α-GeSe (Pnma), sheet, 2 layers
functional: rev-vdW-DF2
cleavage energy Ecl: 0.5 J m-2

paraelectric SbSI
functional: r2SCAN+D3(BJ)
unit cell dimension a: 8.641 Å
b lattice parameter: 4.080 Å
c-axis length: 10.25 Å
experiment: a = 8.49, b = 4.16, c = 10.1 Å (diffraction, on the paper's own axes)